DFT results

At the DFT-LDA level, the (001) surface plane of CoSbS (cobalt antimony sulfide) [P2$_{1}$3] (d$_{slab}$ = 11.5 Å) shows an E$_{vac}$ − E$_{CBM}$ of 4.69 eV.
At the LAK level, the (110) surface plane of HfSiTe$_{4}$ [Cmc2$_{1}$] (d$_{slab}$ = 3.8 Å) shows an E$_{vac}$ − E$_{CBM}$ of 3.48 eV.
According to rev-vdW-DF2, the (100) surface plane of tetragonal strontium titanate [I4/mcm] (d$_{slab}$ = 5.5 Å) has an E$_{vac}$ − E$_{CBM}$ of 2.53 eV. In experiments on SrTiO3 (perovskite, Pm-3m), the electron affinity is 4.1 eV (single crystal).
According to GGA-PBEsol, the (0001) surface plane of quartz-type germanium dioxide (d$_{slab}$ = 7.5 Å) has an E$_{vac}$ − E$_{CBM}$ of 5.20 eV.